DFT results

## Zr3GeO8 (Cmmm)
HSE06@PBE results
computed largest E_g near the Fermi energy: 4.206 eV
computed electronic gap between occupied and empty levels: 4.206 eV

## ScPb2NbO6 (Amm2), neutral O vacancy (next to 1 Nb), 30-atom cell
DFT (PBEsol) results
computed largest E_g near the Fermi energy: 1.362 eV
computed electronic gap between occupied and empty levels: 0.097 eV
measured: undoped ScPb2NbO6 (alloy, Pm-3m): band gap = 3.2 eV (optical absorption edge)

## CaCl2-type TiO2, bismuth replacing titanium (Bi_Ti), -1.2% biaxial strain in the (100) plane, 1/8 doping
DFT-LDA results
computed largest E_g near the Fermi energy: 0.729 eV
computed electronic gap between occupied and empty levels: 0.000 eV
measured: undoped TiO2 (phase not stated): band gap = 3.0 eV (bulk)

## O3-type NaCrS2 (R-3m), Ni substituting for Cr, 1 in 7
r2SCAN meta-GGA results
computed largest E_g near the Fermi energy: 0.828 eV
computed electronic gap between occupied and empty levels: 0.000 eV

## SnSi5 (I-4m2), neutral fluorine interstitial (F_i), 30-atom simulation cell
MS2 results
computed largest E_g near the Fermi energy: 0.628 eV
computed electronic gap between occupied and empty levels: 0.000 eV

## LiC (Immm)
PBE+D3(BJ) results
computed largest E_g near the Fermi energy: 3.346 eV
computed electronic gap between occupied and empty levels: 3.346 eV

## ordered Hf0.5Zr0.5O2 (Pc), neutral hafnium antisite on the zirconium site (Hf_Zr), 24-atom simulation cell
DFT (PBEsol) results
computed largest E_g near the Fermi energy: 4.027 eV
computed electronic gap between occupied and empty levels: 4.027 eV

## InGa2N3 (I-4m2), +2% biaxial strain in the (001) plane, indexed on the ordered cell
DFT-LDA results
computed largest E_g near the Fermi energy: 0.673 eV
computed electronic gap between occupied and empty levels: 0.673 eV

## hexagonal delafossite ScCuO2, neutral copper vacancy (V_Cu), 32-atom simulation cell
DFT (PBE) results
computed largest E_g near the Fermi energy: 2.730 eV
computed electronic gap between occupied and empty levels: 0.000 eV
measured: undoped ScCuO2 (phase not stated): optical gap = 3.3 eV

## Ga5AlSb6 (P3m1)
r²SCAN+rVV10 results
computed largest E_g near the Fermi energy: 0.214 eV
computed electronic gap between occupied and empty levels: 0.214 eV

## Ge3Si11 (R3m), arsenic replacing silicon (As_Si) (site 1 of 11), 1 out of 33
GFN1-xTB (tight binding) results
computed largest E_g near the Fermi energy: 0.327 eV
computed electronic gap between occupied and empty levels: 0.000 eV

## TiGeO4 (Pnc2)
r2SCAN meta-GGA results
computed largest E_g near the Fermi energy: 2.781 eV
computed electronic gap between occupied and empty levels: 2.781 eV

## m-HfO2
HSE06 hybrid DFT results
computed largest E_g near the Fermi energy: 5.647 eV
computed electronic gap between occupied and empty levels: 5.647 eV
measured: band gap = 6.0 eV (monoclinic, approximate)

## In2YAlN4 (Pm)
DFT (PBEsol) results
computed largest E_g near the Fermi energy: 0.693 eV
computed electronic gap between occupied and empty levels: 0.693 eV

## ordered ZnSe0.25Te0.75 (Amm2)
PW91 results
computed largest E_g near the Fermi energy: 0.890 eV
computed electronic gap between occupied and empty levels: 0.890 eV

## In2GaAl2P5 (Cm), silicon replacing phosphorus (Si_P) (site 3 of 5), 1 out of 15
r2SCAN meta-GGA results
computed largest E_g near the Fermi energy: 1.448 eV
computed electronic gap between occupied and empty levels: 0.000 eV

## corundum-type In2O3, gallium replacing indium (Ga_In), 12.5% Ga-doped
HSE06@PBE results
computed largest E_g near the Fermi energy: 2.463 eV
computed electronic gap between occupied and empty levels: 2.463 eV
measured: undoped In2O3 (corundum type, R-3c): band gap = 3.0 eV (approximate)

## ordered Si0.5Ge0.5 (Pmma)
r2SCAN meta-GGA results
computed largest E_g near the Fermi energy: 0.572 eV
computed electronic gap between occupied and empty levels: 0.572 eV
measured: Si0.5Ge0.5 (alloy, amorphous): optical gap = 1.45 eV (film, hydrogenated a-Si,Ge:H, about 50 at.% Ge, glow discharge, Tauc plot)

## AgTlTe (Pnma), Bi substituting for Te, 1 in 8
mBJ results
computed largest E_g near the Fermi energy: 0.732 eV
computed electronic gap between occupied and empty levels: 0.000 eV

## KLiTa2O6 (R3)
DFT (PBE) results
computed largest E_g near the Fermi energy: 2.897 eV
computed electronic gap between occupied and empty levels: 2.897 eV

## RbLuS2 (R-3m), neutral sulfur interstitial (S_i), 28-atom simulation cell
PBE+D4 results
computed largest E_g near the Fermi energy: 2.324 eV
computed electronic gap between occupied and empty levels: 2.324 eV
measured: RbLuS2 (R-3m): band gap = 4.0 eV (doped, band edge in photoluminescence excitation)

## brucite-type CdH2O2, calcium replacing cadmium (Ca_Cd), 1 out of 9
HSE06@PBE results
computed largest E_g near the Fermi energy: 3.497 eV
computed electronic gap between occupied and empty levels: 3.497 eV
measured: CdH2O2 (P-3m1): band gap = 4.45 eV (nanostructure, 40 nm, optical absorption)

## tetragonal ZrOS (P4/nmm), neutral oxygen vacancy (V_O), 24-atom simulation cell
HSE06@PBE results
computed largest E_g near the Fermi energy: 1.614 eV
computed electronic gap between occupied and empty levels: 1.614 eV

## Mg2TiGeO6 (R3), neutral germanium antisite on the titanium site (Ge_Ti), 40-atom simulation cell
DFT (PBEsol) results
computed largest E_g near the Fermi energy: 3.376 eV
computed electronic gap between occupied and empty levels: 3.376 eV

## ordered ZnS0.5Se0.5 (P-4m2), cadmium replacing zinc (Cd_Zn) (next to 4 S), 1 out of 16
r2SCAN meta-GGA results
computed largest E_g near the Fermi energy: 2.153 eV
computed electronic gap between occupied and empty levels: 2.153 eV

## MgZn5S3Te3 (Pm)
HSE06@PBE results
computed largest E_g near the Fermi energy: 1.601 eV
computed electronic gap between occupied and empty levels: 1.601 eV

## InGaZnO4 (R3m), germanium replacing gallium (Ge_Ga), 1 out of 4
DFT (PBE) results
computed largest E_g near the Fermi energy: 1.054 eV
computed electronic gap between occupied and empty levels: 0.000 eV
measured: undoped InGaZnO4 (R-3m): band gap = 3.5 eV (single crystal)

## ZrSnS2Se2 (P3m1)
PBE+D3(BJ) results
computed largest E_g near the Fermi energy: 0.455 eV
computed electronic gap between occupied and empty levels: 0.455 eV

## LiCuO (Cmme), neutral O vacancy, 24-atom cell
r²SCAN+D3(BJ) results
computed largest E_g near the Fermi energy: 1.617 eV
computed electronic gap between occupied and empty levels: 1.617 eV

## KNiPS4 (P42/mnm), cesium replacing potassium (Cs_K), 1 out of 4
DFT (PBEsol) results
computed largest E_g near the Fermi energy: 0.918 eV
computed electronic gap between occupied and empty levels: 0.918 eV

## ordered W0.25Mo0.75Se2 (P-6m2)
DFT-LDA results
computed largest E_g near the Fermi energy: 0.870 eV
computed electronic gap between occupied and empty levels: 0.870 eV

## ScGa2Al3N6 (C2/m)
PBEsol0 results
computed largest E_g near the Fermi energy: 4.777 eV
computed electronic gap between occupied and empty levels: 4.777 eV